Compound & Space group & Case & measured & Theory & Volume [Å^3/atom] \\
\hline
Ni3Ag3Sn2 & Pm & +2.4% biaxial strain in the (001) plane & - & PET-OMat-S (machine-learned potential) & 16.6 \\
rhombohedral Ga1 In1 O6 Sc2 & R3, No. 146 & +2% equibiaxial strain in (11-20) & - & MACE-MPA-0 (machine-learned potential) & 12.0 \\
trigonal S2 Ti1 & P-3m1, No. 164 & +1.2% equibiaxial strain in (0001) & unstrained S2 Ti1 (P-3m1): volume 19.14 Å³/atom (diffraction) & r2SCAN+rVV10 & 19.6 \\
cubic C & Fd-3m, No. 227 & -1.5% equibiaxial strain in (001) & unstrained C (Fd-3m): volume 5.67 Å³/atom (303 K, diffraction) & r2SCAN+D3(BJ)-ATM & 5.5 \\